| Compound | Symmetry | System | Theory | Remark | Highest Γ-point phonon frequency [cm⁻¹] | observed |
|---|---|---|---|---|---|---|
| La2P | I41/amd | - | GAM | without LO-TO splitting | 217 | - |
| LiMgTlO3 | Imm2 | - | MACE-MPA-0+D3(BJ) (machine-learned potential) | without LO-TO splitting | 522 | - |
| LaZnSn2 | P4/nmm | on the lattice of YZnSn2 | r2SCAN | without LO-TO splitting | 199 | - |
| HP1-SiS2 | P21/c | - | rVV10 | without LO-TO splitting | 569 | SiS2 (bulk chain structure of edge-sharing tetrahedra, Ibam): highest zone-centre phonon = 630 cm⁻¹ (Raman) |